With rVV10, we obtain for AlB2N3 (space group C2/m, No. 12) a cell length a of 13.93 Å, a cell length b of 2.672 Å, a length of lattice vector c of 8.549 Å, a density of 2.332 g cm⁻³, an average distance from each atom to its closest neighbor of 1.501 Å and an angle between the a and c axes of the conventional cell of 125.8 °.
Calculations on AuInCl4 (space group C2/m, No. 12) with PBE+D3(BJ) yield a cell length a of 11.69 Å, a cell length b of 3.799 Å, a length of lattice vector c of 7.031 Å, a density of 4.887 g cm⁻³, an average distance from each atom to its closest neighbor of 2.564 Å and an angle between the a and c axes of the conventional cell of 99.22 °.
With DFT-PBEsol, we obtain for HfZrTi2Si4 (space group Pm) a cell length a of 5.122 Å, a cell length b of 3.694 Å, a length of lattice vector c of 6.711 Å, a density of 6.251 g cm⁻³, an average distance from each atom to its closest neighbor of 2.525 Å and an angle between the a and c axes of the conventional cell of 91.11 °.
With DFT-PBEsol, we obtain for VCoSi (space group F-43m, No. 216) a cell length a of 5.362 Å, a density of 5.945 g cm⁻³ and an average distance from each atom to its closest neighbor of 2.322 Å.
Calculations on In6Se7 (space group P2_1/m, No. 11) with DFT (r2SCAN) yield a cell length a of 9.529 Å, a cell length b of 4.097 Å, a length of lattice vector c of 17.90 Å, a density of 6.011 g cm⁻³, an average distance from each atom to its closest neighbor of 2.728 Å and an angle between the a and c axes of the conventional cell of 100.9 °. When In6Se7 (P21/m) is measured, a = 9.433 Å (on the paper's own axes).
With DFT-PBEsol, we obtain for Fe2Pt3Ni3 (space group P4mm, No. 99) a cell length a of 3.748 Å, a length of lattice vector c of 7.161 Å, a density of 14.41 g cm⁻³ and an average distance from each atom to its closest neighbor of 2.518 Å.
Calculations on MnCoNi6 (space group P4/mmm, No. 123) (+2% uniaxial strain parallel to [001]) with DFT-PBEsol yield a cell length a of 3.461 Å, a length of lattice vector c of 7.143 Å, a density of 9.044 g cm⁻³, an average distance from each atom to its closest neighbor of 2.447 Å, a shortest center-to-vertex distance in the Co coordination polyhedron of 2.447 Å and a longest center-to-vertex distance in the Co coordination polyhedron of 2.458 Å.
With DFT-PBE, we obtain for Sr2MgWO6 (space group I4/m) (-1% biaxial strain in the (001) plane) a cell length a of 5.564 Å, a length of lattice vector c of 8.111 Å, a density of 6.340 g cm⁻³, an average distance from each atom to its closest neighbor of 2.080 Å, a shortest center-to-vertex distance in the W coordination polyhedron of 1.926 Å and a longest center-to-vertex distance in the W coordination polyhedron of 1.943 Å. In the lab, unstrained Sr2MgWO6 (I4/m) shows a = 5.588, c = 7.945 Å (295 K, powder diffraction).